Simulation summary

At the MACE-MPA-0 (machine-learned potential) level, Fe5Mn3Pt2 (R-3m, No. 166) shows a formation energy per atom of 0.0 eV per atom.
At the LDA (VWN) level, Li2BiNbO6 (P4/m, No. 83) shows a computed energy band gap of 0.0 eV.
At the PET-OMat-S (machine-learned potential) level, GeSi2C2Sn (Imm2) shows a bulk elastic modulus of 93 GPa.
At the r2SCAN meta-GGA level, LiNbO3-type NiTiO3 shows a cell length a of 5.005 Å, a lattice parameter c of 13.84 Å, a volumetric mass density of 5.130 g/cm^3, a ⟨dNN⟩ of 1.896 Å, a minimum first-shell distance around O of 1.864 Å and a longest O bond length in the first coordination shell of 2.129 Å. When NiTiO3 (R-3) is measured, the density is 5.08 g/cm³. When NiTiO3 (R3c) is measured, a = 5.021, c = 13.84 Å (film, high-resolution X-ray diffraction).
According to DFT (PBEsol), In3Al4P3As4 (R3m) (at 1.5 GPa) has a volumetric strain of -2.058 %.
At the r2SCAN meta-GGA level, a sheet of Hf2ZrS2Se4 (+1.5% uniaxial strain in its plane, at right angles to a shortest lattice vector) (remark: doubtful) shows a CBM effective mass of 0.44 m_0.
According to PET-OMat-S (machine-learned potential), Ga2Al3P3As2 (R3m) (-0.75% biaxial strain in the (0001) plane) has an E(ε) − E(0) of 1.309 meV atom⁻¹ and an average in-plane normal stress (+ tensile, − compressive) of -1.289 GPa.
At the DFT-LDA level, SnGe2Se2Te (P3m1, No. 156) (remark: doubtful: the gap is so narrow that the bands may be inverted) shows a CBM effective mass of 0.12 m_0.
According to DFT-LDA, ZrTi4N5 (R-3m) (+1.6% biaxial strain in the (0001) plane) has a cell length a of 3.051 Å, a lattice parameter c of 36.37 Å, a volumetric mass density of 5.994 g/cm^3, a ⟨dNN⟩ of 2.126 Å, a minimum first-shell distance around Ti of 2.114 Å and a longest Ti bond length in the first coordination shell of 2.120 Å.
At the DFT-LDA level, B2 TlCl (remark: without LO-TO splitting) shows a top zone-centre optical mode of 64 1/cm. In the lab, it shows a zone-centre TO phonon of 63 cm⁻¹ (infrared reflectivity oscillator fit).
At the MEAM (force field) level, NiFe2 (C2/m, No. 12) (remark: doubtful: it relaxed to a cell whose proportions differ from the given one's by over 8%) shows a bulk elastic modulus of 173 GPa. As measured, NiFe2 (alloy, Fm-3m) has a bulk modulus of 101.6 GPa (298 K, adiabatic).
At the DFT (PBEsol) level, TiTaNbCo9 (P4mm) (+1.6% biaxial strain in the (001) plane) (remark: doubtful) shows an E(ε) − E(0) of 6.586 meV atom⁻¹.
According to rev-vdW-DF2, WSTe (P-6m2) (remark: doubtful) has a lattice parameter c of 13.30 Å.
At the DFT-LDA level, ZB InP shows an average volume per atom of 25 Å^3/atom. In experiments on it, the volume is 25.27 Å³/atom (diffraction).
According to PBE+D3(BJ), SbTaBi2Cl2 (P-6m2, No. 187) has a formation energy per atom of -0.2 eV per atom.
At the DFT (PBE) level, a 2D slab of ordered Hf0.4Zr0.6S2 (+2.4% biaxial strain in its plane) shows a ⟨dNN⟩ of 2.581 Å, a separation of the outermost nuclei along the surface normal of 2.829 Å, a minimum first-shell distance around Zr of 2.590 Å and a longest Zr bond length in the first coordination shell of 2.597 Å.
At the DFT (PBE) level, Mg4ZrN4 (P-43m, No. 215) (remark: without LO-TO splitting) shows a top zone-centre optical mode of 646 1/cm.
At the DFT (PBEsol) level, PdCo2Si6 (P-3m1, No. 164) shows an electronic density of states near the Fermi level (within about 0.2 eV) of 0.249 states/eV per atom.
At the SevenNet-0 (machine-learned potential) level, MoRu2IrO8 (Pmmm, No. 47) shows an average volume per atom of 11 Å^3/atom.
According to MACE-MPA-0+D3(BJ) (machine-learned potential), CuNbO3 (R-3, No. 148) has a frequency of the lowest Γ-point optical mode (negative values denote imaginary frequencies) of 72.95 1/cm.
According to DFT (PBE), Sr2N (R-3m, No. 166) has an electronic density of states near the Fermi level (within about 0.2 eV) of 0.326 states/eV per atom and a mean carrier speed at the Fermi energy of 4.593 10⁵ m/s.
According to DFT-LDA, CdZnPF (P-6m2, No. 187) has an electronic density of states near the Fermi level (within about 0.2 eV) of 0.097 states/eV per atom.
At the PET-MAD-S 1.6 (machine-learned potential) level, Hf2Nb2CN3 (R-3m, No. 166) shows a frequency of the lowest Γ-point optical mode (negative values denote imaginary frequencies) of 94.16 1/cm.
At the PET-MAD-S 1.6 (machine-learned potential) level, GaBPAs (P3m1, No. 156) shows an average volume per atom of 17 Å^3/atom.
According to DFT (PBEsol), Al3As2P (Cmc21, No. 36) has a formation energy per atom of -0.5 eV per atom.
At the DFT (PBE) level, CoIrAl5 (Cm, No. 8) shows an average volume per atom of 14 Å^3/atom.
According to DFT-LDA, WCrB8 (C2/m) (-1.5% biaxial strain in the (100) plane) has an electronic density of states near the Fermi level (within about 0.2 eV) of 0.108 states/eV per atom.
At the PET-OMat-S (machine-learned potential) level, In2BAsSb2 (P3m1) shows a frequency of the lowest Γ-point optical mode (negative values denote imaginary frequencies) of 29.93 1/cm.
At the DFT-LDA level, Pd3Cu3Sn2 (R-3m, No. 166) (remark: doubtful: it includes the strain energy of another functional's geometry) shows a formation energy per atom of -0.3 eV per atom.
At the HSE06 hybrid DFT level, Ag2MgGeS4 (Aem2, No. 39) (remark: doubtful: it includes the strain energy of another functional's geometry) shows an energy per atom referenced to the I-4 atomic arrangement of 11.65 meV atom⁻¹.
According to r2SCAN meta-GGA, ScNbCS (R3m, No. 160) (-1.6% uniaxial strain along [0001]) has an electronic density of states near the Fermi level (within about 0.2 eV) of 0.270 states/eV per atom, a mean carrier speed at the Fermi energy of 3.392 10⁵ m/s, an E(ε) − E(0) of 3.103 meV atom⁻¹ and a longitudinal stress in uniaxial tension (+) or compression (−) of -4.021 GPa.
According to DFT (PBE), Zn4SnGeSi2N8 (P1) (-3% biaxial strain in the (001) plane) has a computed Eg (direct) of 2.156 eV.